| formula | symmetry | case | theory | remark | highest phonon wavenumber at q = 0 (without LO–TO splitting) [cm⁻¹] | experiment |
|---|---|---|---|---|---|---|
| ordered In0.25Ga0.75As | I-42m, no. 121 | at p = 6 GPa | PBEsol | without LO-TO splitting | 295 | - |
| Ta3AlC2 MAX phase | - | at p = 4 GPa | PBEsol | without LO-TO splitting | 722 | - |
| Ti2WNi | Fm-3m | - | HSEsol+SOC | without LO-TO splitting | 290 | - |
| GeSc2SeTe3 | R3m, no. 160 | - | r2SCAN+rVV10 | without LO-TO splitting | 262 | - |
| Li2HgSiSe2Te2 | Fmm2 | +2.4% shear strain between [010] and [100] | PET-MAD-S 1.6 (machine-learned potential) | without LO-TO splitting | 399 | - |
| BaPdSnSi2 | I4mm | +1.5% shear strain between [001] and [110] | HSE06 | without LO-TO splitting | 282 | - |
| Mo2CSi | P6_3/mmc, no. 194 | - | PBEsol | without LO-TO splitting | 610 | - |
| half-Heusler TiIrAs | F-43m | - | PET-OMAD-S (machine-learned potential) | without LO-TO splitting | 251 | - |
| Ti3Zn2Ga | P4/mmm, no. 123 | +0.75% (001) biaxial strain | r2SCAN | without LO-TO splitting | 258 | - |
| MgIn2ZrN4 | I-42m | - | r2SCAN+D3(BJ)-ATM | without LO-TO splitting | 694 | - |
| TaMo4 | I4/m | +3.6% biaxial strain in the (001) plane, other dimensions held | CHGNet 0.3.0 (machine-learned potential) | without LO-TO splitting | 120 | - |
| WPt5 | P-62m, no. 189 | at p = 4.5 GPa | CHGNet 0.3.0 (machine-learned potential) | without LO-TO splitting | 148 | - |
| V2Al | Cmcm | +1% biaxial strain in the (010) plane | PBEsol | without LO-TO splitting | 388 | - |
| Be2Zn3Se5 | R3m, no. 160 | - | r2SCAN | without LO-TO splitting | 543 | - |
| AlNbO4 | F-43m, no. 216 | lattice fixed to that of GaNbO4 | r2SCAN | without LO-TO splitting | 961 | - |
| ordered Mg0.2Cd0.8O | I-4, no. 82 | - | r2SCAN+D4 | without LO-TO splitting | 527 | - |
| HfSi2C3 | P3m1, no. 156 | - | PBEsol | without LO-TO splitting | 885 | - |
| Cu2SnCl6 | R3 | - | rVV10 | without LO-TO splitting | 271 | - |
| SrAuGe3 | I4mm, no. 107 | - | HSE06 | doubtful: differences from other cells or methods may come from unequal k-meshes, smearings or other settings; without LO-TO splitting | 222 | - |
| coesite (SiO2) | C2/c, no. 15 | -0.5% (010) biaxial strain | r2SCAN | without LO-TO splitting | 1231 | unstrained SiO2 (P42/mnm): highest zone-centre phonon 966.2 cm⁻¹ (Raman) |
| Ag2HgGeSe3Te | Cm, no. 8 | - | PET-OMAD-S+D3(BJ) (machine-learned potential) | without LO-TO splitting | 274 | - |
| Bi2Te3 | I41md | - | PBEsol | without LO-TO splitting | 138 | Bi2Te3 (rhombohedral tetradymite-type, R-3m): highest zone-centre phonon 138.7 cm⁻¹ (single crystal, 15 K, polarized Raman) |
| Si3CGe2 | I-4m2, no. 119 | - | HSE06 | without LO-TO splitting | 607 | - |
| Au2Cu2Sn | I4mm, no. 107 | - | HSE06 | without LO-TO splitting | 152 | - |